Simulation summary

Na2PtO6 (sodium platinum oxide) (space group No. 148) by PET-OMat-S (machine-learned potential) -> V/N 12 A^3/atom
CoPtNi2Al4 intermetallic (space group No. 139) by SevenNet-l3i5 (machine-learned potential) -> V/N 13 A^3/atom
Mg2SO (space group P4/mmm), +0.5% biaxial strain in the (001) plane by PET-MAD-S 1.6+D3(BJ) (machine-learned potential) -> V/N 14 A^3/atom
CuAu-type Ga0.5In0.5P, +2.4% biaxial strain in the (001) plane by PET-OMat-S (machine-learned potential) -> V/N 24 A^3/atom
RePt9 intermetallic (space group No. 187), at 3 GPa by PET-OMAD-S (machine-learned potential) -> V/N 15 A^3/atom
GaAl2P3 (gallium aluminum phosphide) (space group No. 8), +1.5% uniaxial strain along [001] by GFN1-xTB (tight binding) -> V/N 22 A^3/atom
2H delafossite InCuO2 by CHGNet 0.3.0 (machine-learned potential) -> V/N 14 A^3/atom; vs experimental value: InCuO2 (R-3m): volume = 13.60 Å³/atom (diffraction)
TiZr2GeO8 (space group No. 8), at 10 GPa by r²SCAN -> V/N 12 A^3/atom